compound	symmetry	system	theory	remark	result	experiment
ordered Cd0.25Hg0.75S	#160	0.5 GPa	HSE12	-	volume 25.5 Å3/atom	-
CoYC	#131	-	r2SCAN	-	unit-cell edge length a 3.628 Å; lattice parameter c 6.922 Å; density 5.828 g cm⁻³; avg. NN distance rNN 2.045 Å; average distance from Y to its 4 nearest neighbors 2.507 Å	a = 3.65 Å (X-ray powder diffraction)
ordered SrSe1.5S1.5	#1	-	PBEsol	doubtful	average high-frequency dielectric constant 8.715; long-wavelength refractive index n∞ averaged over polarisation directions 2.952	-
SnSb3	R-3m	-	r2SCAN+rVV10	doubtful: it includes the strain energy of another functional's geometry	ΔHf 0.00 eV/atom	-
MgCd4S4Se	#160	(11-20) plane strained biaxially by +0.8%	DSH	-	computed energy band gap 2.29 eV	-
GaPbTlH6	#156	-	HSE06	without LO-TO splitting	highest phonon wavenumber at q = 0 (without LO–TO splitting) 1577 cm-1	-
coesite (SiO2)	C2/c	-	r2SCAN+rVV10	-	volume 11.3 Å3/atom	volume 11.38 Å³/atom (diffraction)
PtCaH2	#166	-	PBEsol	-	C13 43.98 GPa; C33 83.43 GPa; C44 16.68 GPa; νH 0.356; polycrystalline longitudinal elastic wave velocity vl 3.289 km s⁻¹; isotropic aggregate VS 1.553 km s⁻¹	-
WPO4	#38	-	PBEsol	-	bulk modulus B 135 GPa	-
WLiRbO4	#82	-	HSE06	-	computed energy band gap 6.37 eV	-
NaCl-type cadmium selenide	-	(110) plane strained biaxially by +2.4%	PBEsol	-	DOS near EF (about ±0.2 eV) 0.257 states/eV per atom; mean Fermi velocity ⟨vF⟩ 4.250 10⁵ m/s; total energy per atom referenced to zero strain 8.027 meV/atom; half-trace of the in-plane stress tensor (compression negative) 2.450 GPa	-
CoNbGe	#186	-	HSE06	without LO-TO splitting	highest phonon wavenumber at q = 0 (without LO–TO splitting) 316 cm-1	-
MgLaNi2Zn2	P-3m1	-	PBEsol	-	DOS near EF (about ±0.2 eV) 0.481 states/eV per atom; Voigt–Reuss–Hill shear modulus 34.33 GPa; polycrystalline Young's modulus (Hill) 91.06 GPa; C11 150.0 GPa; C12 82.45 GPa; C13 51.70 GPa	-
dolomite-type CdMgC2O6	R-3	-	HSE06	-	computed minimum direct band gap 6.432 eV	-
Sr2Sc2O5	C2/m	-	r2SCAN+D3(BJ)	-	average electron effective mass 0.91 m_0	-
ZnIr2Zr	#123	-	PBEsol	-	ΔHf -0.65 eV/atom	-
PtNiCoAl3	P4mm	-	HSE06	-	wavenumber of the lowest-lying optical phonon at the Brillouin zone centre (negative if imaginary) 78.71 cm-1	-
Ti2HfN2	#71	2.5 GPa	PBEsol	without LO-TO splitting	highest phonon wavenumber at q = 0 (without LO–TO splitting) 634 cm-1	-
IrLaGeN	#129	-	HSE06	-	bulk modulus B 162 GPa	-
VAg3S2Se2	#35	-	r2SCAN	doubtful	average electron effective mass 3.88 m_0	-
L10 FeNi	-	uniaxially strained by +3% along [100], zero transverse strain	HSE06	-	computed energy band gap 0.00 eV	-
SnInAg10	#12	(001) plane strained biaxially by +3%	HSE06	-	volume 18.6 Å3/atom	-
LiAg2NbSe3S	Cm	-	PBE0	-	highest phonon frequency at q = 0 for the cell used in the calculation 430.5 cm-1; LiAg2NbSe4–LiAg2NbS4 mixing energy (P-42m endmembers as reference) -1.597 meV/atom	-
beta-CsSiH3	-	-	LDA	-	bulk modulus B 15 GPa	-